Calculations on rhombohedral Y₂ScGaN₄ (R3̄m) with HSE06+D3(BJ)-ATM yield a calculated smallest direct gap of 2.500 eV. Calculations on orthorhombic ordered Ge₀.₅Si₀.₅O₂ (Cmmm) (+1.5% axial strain along [100] at fixed cross-section) with DFT (PBE) yield a calculated smallest direct gap of 2.558 eV. Calculations on Bi2ScIn3N6 (C2) with GW (G0W0 from PBE) yield a calculated smallest direct gap of 0.571 eV. With PBE0@PBE, we obtain for monoclinic Cd₂ZnCl₆ (C2/m) a calculated smallest direct gap of 5.867 eV. Calculations on orthorhombic ScPb₂NbO₆ (Pmm2) with B3LYP yield a calculated smallest direct gap of 3.939 eV. When ScPb2NbO6 (alloy, Pm-3m) is measured, the band gap is 3.2 eV (optical absorption edge). With BLYP, we obtain for Pb3ZrTi2O9 (Pmm2) a calculated smallest direct gap of 2.383 eV. Calculations on CdZnS2 (P3m1) with HSE06@PBE yield a calculated smallest direct gap of 2.444 eV. With LDA (VWN), we obtain for 4H-CdI₂ a calculated smallest direct gap of 2.008 eV. In experiments on it, the smallest direct gap is 3.8 eV (at an unstated temperature, by optical reflectivity, on a single crystal). Calculations on tetragonal ordered AlAs₀.₅Sb₀.₅ (P4̄m2) (+2% axial strain along [110] at fixed cross-section) with GLLB-SC yield a calculated smallest direct gap of 1.419 eV. Calculations on GeSc2Se2Te2 (I-4m2) (+1.6% biaxial strain in the (001) plane) with HSEsol yield a calculated smallest direct gap of 1.050 eV. Calculations on In2AlAsSb2 (Imm2) with r2SCAN meta-GGA yield a calculated smallest direct gap of 0.187 eV. With PBE0, we obtain for tetragonal Sr₃PbTi₂O₉ (P4/mmm) a calculated smallest direct gap of 3.251 eV. With HSE06 hybrid DFT, we obtain for rhombohedral CsO₃Br (R3m) a calculated smallest direct gap of 5.373 eV. Calculations on Cs2SiCl2F4 (I4/mmm) (+1% biaxial strain in the (110) plane) with DFT (PBEsol) yield a calculated smallest direct gap of 5.414 eV. With HSE06 hybrid DFT, we obtain for In3P2As (P3m1) a calculated smallest direct gap of 0.802 eV. Calculations on rhombohedral LuSc₃Ga₂Al₂O₁₂ (R3) (+2.4% axial strain along [0001] at fixed cross-section) with DFT (PBEsol) yield a calculated smallest direct gap of 4.072 eV. Calculations on tetragonal Sr₂TiSnO₆ (I4/m) (under uniaxial strain of -0.75% in the [001] direction) with DFT-LDA yield a calculated smallest direct gap of 3.076 eV. With B3LYP, we obtain for SiGe (P63mc) (started as P63mc) a calculated smallest direct gap of 1.424 eV. With DFT-LDA, we obtain for polar orthorhombic ZrO₂ a calculated smallest direct gap of 3.872 eV. Experimentally, ZrO2 (monoclinic, P21/c) has a smallest direct gap of 5.3 eV (electron energy loss spectroscopy). With GW (G0W0 from PBE), we obtain for rhombohedral CsO₃Cl (R3m) (biaxially strained by +1.5% in the (112̄0) plane) a calculated smallest direct gap of 8.835 eV. Calculations on rhombohedral ordered Sc₀.₅In₀.₅N (R3̄m) (under 12 GPa) with revPBE yield a calculated smallest direct gap of 3.026 eV. With DFT (PBE), we obtain for tetragonal ScLuAl₂O₆ (I4̄2m) a calculated smallest direct gap of 3.023 eV. Calculations on monoclinic NaTlSb₂Se₄ (C2/m) (under uniaxial strain of +1% in the [001] direction) with HSE06@PBE yield a calculated smallest direct gap of 0.939 eV. With HSE06@PBE, we obtain for trigonal Mo₂SSe₂Te (P3m1) (biaxially strained by +0.5% in the (0001) plane) a calculated smallest direct gap of 1.942 eV.